DFT results

Q: What does HSE06 give for SrMnF₆ (R-3m, #166)?
A: The net spin moment is 0.38 μB/atom.

Q: What does HSE06 give for Mn₆Bi₃Se₂S (C2/m, #12) (remark: not the ground state)?
A: The net spin moment is 2.32 μB/atom.

Q: What does optB88-vdW give for RuPt₃Ni₂ (P3m1, #156)?
A: The net spin moment is 0.29 μB/atom.

Task: estimate the HSE06 result for CoTaO₃ (R-3, #148).
Answer: net spin moment 0.40 μB/atom

Task: estimate the HISS result for Sb₂CrO₂Se₃ (I4/mmm, #139).
Answer: net spin moment 0.34 μB/atom

Q: What does PBEsol give for MnCo₃Ga₄ (P4/mmm, #123) (+2% [001] uniaxial strain)?
A: The net spin moment is 0.31 μB/atom.

Task: estimate the PBEsol+U+SOC result for PbMn₂O₆ (P-31m, #162) (remark: not the ground state).
Answer: net spin moment 0.67 μB/atom

Task: estimate the PBEsol result for MnPd2Pb (Fm-3m) (+1.2% biaxial strain in the (001) plane).
Answer: net spin moment 1.04 μB/atom

Task: estimate the r2SCAN result for ordered MnS₀.₇₅Te₀.₂₅ (Cm, #8) (remark: not the ground state).
Answer: net spin moment 2.50 μB/atom

Task: estimate the AM05+SOC result for CrRh₄ (I4/m, #87) (+1% strain along the [100] axis, no transverse cell relaxation).
Answer: net spin moment 0.32 μB/atom

Q: What does MGGAC give for ErCoZn (Imma, #74)?
A: The net spin moment is 1.37 μB/atom.

Q: What does r2SCAN50 give for GdScO₂ (R-3m, #166) (P = 12 GPa)?
A: The net spin moment is 1.75 μB/atom.

Task: estimate the PBEsol+SOC result for TiVS₄ (P2/m, #10).
Answer: net spin moment 0.14 μB/atom

Task: estimate the r2SCAN+rVV10 result for CuScBiCrO₆ (Cm, #8).
Answer: net spin moment 0.30 μB/atom

Task: estimate the rMS-RPBEl result for Sc₂ZrTiAg₈ (I4/mmm, #139).
Answer: net spin moment 0.11 μB/atom

Task: estimate the LDA+SOC result for BaMnGe (P4/nmm).
Answer: net spin moment 0.74 μB/atom

Q: What does r2SCAN-L give for TiAg₃ (P6₃/mmc, #194) ((0001) plane strained biaxially by -2%)?
A: The net spin moment is 0.38 μB/atom.

Task: estimate the r2SCAN+SOC result for B2 MnPd (Pm-3m) (remark: not the ground state).
Answer: net spin moment 2.29 μB/atom

Task: estimate the r2SCAN+rVV10 result for Sr2MnSnO6 (I4/m) (-1.2% biaxial strain in the (001) plane).
Answer: net spin moment 0.30 μB/atom

Task: estimate the HSE06 result for Cs₂VMnF₆ (Fm-3m, #225).
Answer: net spin moment 0.20 μB/atom

Task: estimate the LDA result for D03 Fe₃Ge ((110) plane strained biaxially by +3%).
Answer: net spin moment 1.34 μB/atom
In the lab, unstrained Fe3Ge (Fm-3m) shows a saturation moment per atom of 1.323 μB (saturation magnetisation).

Task: estimate the PBEsol result for L10 CoPt (+1% [001] uniaxial strain).
Answer: net spin moment 1.11 μB/atom
In experiments on unstrained CoPt (P4/mmm), the net moment is 1.2 μB/atom.

Q: What does HSE06 give for Fe₂PtPd (Cmmm, #65)?
A: The net spin moment is 1.85 μB/atom.

Q: What does HSE06 give for Rb₂MnCl₄Br₂ (I4/mmm, #139)?
A: The net spin moment is 0.33 μB/atom.

Q: What does PBEsol+SOC give for gadolinium orthotantalate (GdTaO₄) (P2/c, #13) ((001) plane strained biaxially by +2%)?
A: The net spin moment is 1.16 μB/atom.
Experiment gives unstrained GdTaO4 (C2/c) a saturation moment per atom of 1.147 μB (powder, saturating magnetisation at 2 K and 9 T).

Task: estimate the r2SCAN result for TaPd₂Ni (P4/mmm, #123).
Answer: net spin moment 0.20 μB/atom

Q: What does LDA give for Co₃Sn₂Ge₂ (Immm, #71)?
A: The net spin moment is 0.08 μB/atom.

Task: estimate the HSE03 result for NbCo2Pt (Fm-3m).
Answer: net spin moment 0.95 μB/atom

Q: What does SCAN give for FeIr₃ (P6₃/mmc, #194) (remark: not the ground state)?
A: The net spin moment is 0.79 μB/atom.

Q: What does OFR2 give for manganese(II) metasilicate (MnSiO₃) (R-3, #148) ((0001) plane strained biaxially by -0.8%)?
A: The net spin moment is 0.00 μB/atom.

Task: estimate the HSE06 result for Y4VP2Se (P2/m).
Answer: net spin moment 0.54 μB/atom

Q: What does PBEsol+SOC give for VCo₃Al₂ (P4/mmm, #123) (+2.4% strain along the [001] axis, no transverse cell relaxation)?
A: The net spin moment is 0.36 μB/atom.